Within DFT-PBEsol, InMnGaF6 in P312 (-1.5% biaxial strain in the (0001) plane) is found to have a magnetic moment of 0.56 μ_B/atom. SrCr2C2 in I4/mmm (+1% biaxial strain in the (001) plane, other dimensions held) was studied in DFT-r2SCAN, where its magnetic moment equals 0.82 μ_B/atom. HfPtSi in F-43m (-1% uniaxial strain along [001]) was studied in DFT-r2SCAN, where its mean atomic volume equals 18.5 Å³ per atom. Experiment gives unstrained HfPtSi (Pnma) a volume of 15.91 Å³/atom (diffraction). Co3Ni2 in C2/m was studied in DFT-r2SCAN, where its magnetic moment equals 1.39 μ_B/atom. In experiments on Co0.6Ni0.4 (alloy, Fm-3m), the saturation moment per atom is 1.33 μB. Within PET-MAD-S 1.6+D3(BJ) (machine-learned potential), rhombohedral MoS2 (+2% uniaxial strain along [1-100], other dimensions held) (remark: without LO-TO splitting) is found to have a highest optical phonon frequency at Γ of 434 1/cm. In experiments on unstrained MoS2 (P63/mmc), the highest zone-centre phonon is 470 cm⁻¹ (300 K, infrared reflectivity). Within PET-OMAD-S (machine-learned potential), SrIrGe2 in R-3m (+2.25% biaxial strain in the (0001) plane) (remark: without LO-TO splitting) is found to have a highest optical phonon frequency at Γ of 177 1/cm. CoTeI in Pmmn (at 3 GPa) was studied in r2SCAN+rVV10, where its lattice parameter a equals 3.738 angstrom, its unit-cell edge length b equals 5.027 angstrom, its lattice parameter c equals 7.663 angstrom, its theoretical density equals 7.229 g/cm3, its mean nearest-neighbor separation equals 2.528 angstrom and its shortest center-to-vertex distance in the Co coordination polyhedron equals 2.515 angstrom. ScInSb2Se2Te4 in Pm was studied in rVV10, where its lowest zone-centre optic mode frequency (negative when imaginary) equals 34.73 1/cm. Ru2CoAl3 in P4/mmm was studied in DFT-PBEsol (remark: without LO-TO splitting), where its highest optical phonon frequency at Γ equals 385 1/cm. Ba2AlNbO6 in Fm-3m was studied in SOGGA, where its formation energy equals -3.05 eV/atom. Within DFT-r2SCAN, ordered RaBe2As0.5P1.5 in Amm2 is found to have an electron effective mass of 0.48 m_e. Within DFT-r2SCAN, Y6WO12 in R-3 (-1.2% uniaxial strain along [0001]) is found to have a mean atomic volume of 13.4 Å³ per atom. When unstrained Y6WO12 (R-3) is measured, the volume is 13.45 Å³/atom (diffraction). Within DFT-PBEsol, Ca2AlAsO6 in Fm-3m is found to have an electron effective mass of 0.34 m_e. Within DFT-PBEsol, MnTiF6 in R-3 is found to have a largest on-site spin moment of 4.288 μ_B. Within rMS-RPBEl, TaAsO5 in P4/n (remark: doubtful) is found to have a harmonic average of the effective mass of holes over crystal directions of 2.729 m_e. Within DFT-r2SCAN, In3BN3P in P3m1 is found to have a calculated energy band gap of 0.00 eV. CN in Pnnm (-4.5% biaxial strain in the (010) plane) was studied in PBEsol+D3, where its strain energy E_s equals 86.85 meV atom⁻¹ and its direction-averaged in-plane stress σ_ip (positive for tension) equals -52.57 GPa. Within PET-OMat-S (machine-learned potential), ZnY4Se7 in Cm is found to have a formation energy of -1.62 eV/atom. Ti2CS in R3m (on the lattice of Hf2CS) was studied in DFT-PBEsol, where its mean magnitude of the group velocity on the Fermi surface equals 2.774 10⁵ m/s, its direction-averaged ω_p equals 1.562 eV, its basal-plane Drude plasma energy ħω_p equals 1.723 eV, its intraband plasma energy for polarisation parallel to the c axis equals 1.175 eV, its (ρλ)_avg over directions equals 57.97 10⁻¹⁶ Ω m² and its ρ_0λ within the basal plane equals 48.24 10⁻¹⁶ Ω m². NaMgAsO4 in I-4 (at 5 GPa) was studied in DFT-r2SCAN, where its lattice parameter a equals 5.176 angstrom, its lattice parameter c equals 7.206 angstrom, its theoretical density equals 3.204 g/cm3, its mean nearest-neighbor separation equals 1.796 angstrom, its shortest center-to-vertex distance in the Na coordination polyhedron equals 2.245 angstrom and its largest Na–ligand distance in the first coordination shell equals 2.245 angstrom. Within HISS, CaAg2GaS4 in I-42m is found to have a calculated energy band gap of 0.00 eV. Ti3RhCo2 in P4/mmm was studied in DFT-PBEsol, where its electronic DOS in a window of about ±0.2 eV centered on the Fermi energy equals 1.168 states/eV per atom, its spin polarisation near the Fermi level equals 1.89 %, its modulus of rigidity (Hill average) equals 49.24 GPa, its Young's modulus (Voigt–Reuss–Hill average) equals 135.4 GPa, its elastic tensor component C11 equals 249.7 GPa and its elastic tensor component C12 equals 143.8 GPa. Within DFT-HSE06, AlPdGa in P-6m2 is found to have an electronic DOS in a window of about ±0.2 eV centered on the Fermi energy of 0.290 states/eV per atom and a mean magnitude of the group velocity on the Fermi surface of 7.743 10⁵ m/s. Within r2SCAN+D3(BJ), Na2HgTe2 in I4/mmm is found to have a formation energy of -0.69 eV/atom. ZrNiAgAl in P-6m2 was studied in SevenNet-0 (machine-learned potential), where its modulus of rigidity (Hill average) equals 29.91 GPa, its Young's modulus (Voigt–Reuss–Hill average) equals 83.79 GPa, its elastic tensor component C11 equals 178.7 GPa, its elastic tensor component C12 equals 136.8 GPa, its elastic tensor component C13 equals 108.9 GPa and its elastic tensor component C33 equals 199.2 GPa. Within DFT-r2SCAN, NaLiCdTiO4 in I-4 (+3% biaxial strain in the (001) plane) is found to have a static dielectric constant of 8.3. Within GFN1-xTB (tight binding), Cu2HgBr2ClI in P1 is found to have a modulus of rigidity (Hill average) of 8.51 GPa, a Young's modulus (Voigt–Reuss–Hill average) of 22.17 GPa, a largest normal-mode wavenumber at the simulation cell's Brillouin-zone center of 241.6 1/cm, an enthalpy of mixing ΔH_mix from the P1 end members Cu2HgBr3I and Cu2HgCl3I of -1.977 meV atom⁻¹, a ν_VRH of 0.302 and a polycrystalline longitudinal elastic wave velocity v_l of 2.386 km/s. Within DFT (LDA), HP1-SiS2 (at 8 GPa) is found to have a mean atomic volume of 17.5 Å³ per atom. In the lab, SiS2 (I-42d) at ambient pressure shows a volume of 21.34 Å³/atom (diffraction). Within DFT-PBEsol, ordered Sn0.375Ge0.375Si0.25 in P3m1 is found to have a Debye temperature derived from elastic moduli of 293.7 K. ZrAuZn4 in P6/mmm (+1.6% biaxial strain in the (11-20) plane) was studied in DFT-r2SCAN (remark: without LO-TO splitting), where its highest optical phonon frequency at Γ equals 222 1/cm. KGeO6I in P312 (-1.2% uniaxial strain along [1-100]) was studied in DFT-HSE06, where its calculated energy band gap equals 4.85 eV. ZrAg5 in P4/mmm was studied in PET-OMat-S (machine-learned potential) (remark: without LO-TO splitting), where its highest optical phonon frequency at Γ equals 168 1/cm.